Simulation summary

formula, symmetry, case, theory, remark, result, experiment
CsCrTe2, "R3m, #160", under 1.5 GPa, HSE06, -, highest spin moment of any atom 3.321 μ_B, -
Sc2TaC2, C2/c, -3% biaxial strain in the (001) plane, HISS+SOC, -, calculated energy gap 0.00 eV, -
Cu3SO4F, "P-43m, #215", -, SevenNet-l3i5 (machine-learned potential), -, elastic stiffness c11 80.01 GPa; elastic stiffness c12 83.00 GPa; elastic stiffness c44 -53.80 GPa, -
Mn3CoNi4, "P4/mmm, #123", +3% biaxial strain parallel to (001), WC, -, total magnetic moment per atom 1.18 Bohr magnetons per atom, -
YCr2Ge2, "I4/mmm, #139", under 7.5 GPa, PBEsol, -, cell parameter a 3.828 Å; cell parameter along the c axis 10.75 Å; density ρ 7.131 g/cm3; ⟨d_NN⟩ 2.521 Å; mean distance between the yttrium site and the 16 closest atoms 3.135 Å, -
RbK4CuSb2, "R-3m, #166", -, rSCAN, -, directionally averaged hole effective mass (harmonic mean) 0.924 m0, -
NdZnAl, "P-62m, #189", -, r2SCAN, doubtful: it includes the strain energy of another functional's geometry, formation energy from the elements -0.43 eV per atom, -
Cu4Zn3, "Immm, #71", under 2.5 GPa, HISS, -, mean density of states in a window of roughly ±0.2 eV centred on E_F 0.217 states/eV per atom, -
Cs2PbTe2, "Ibam, #72", -1.2% biaxial strain parallel to (001), GW (G0W0 from r²SCAN), -, calculated E_g (direct) 2.620 eV, -
wurtzite GaP, P63mc, +2.25% shear strain between [1-100] and [11-20], r2SCAN, -, calculated E_g (direct) 1.655 eV, "GaP (P63mc): band gap = 2.19 eV (nanostructure, film, 10 K, photoluminescence excitation)"
Cu3Fe2Co, "Pm, #6", under 4 GPa, PBEsol+DMFT, -, maximum dynamically screened moment of a d shell in the paramagnetic state 2.028 μ_B; instantaneous d-shell moment (maximum over sites) 2.451 μ_B, -
ZnHgSb, "P63mc, #186", using the ZnAuSb cell parameters, rMS-RPBEl, -, calculated energy gap 0.00 eV, -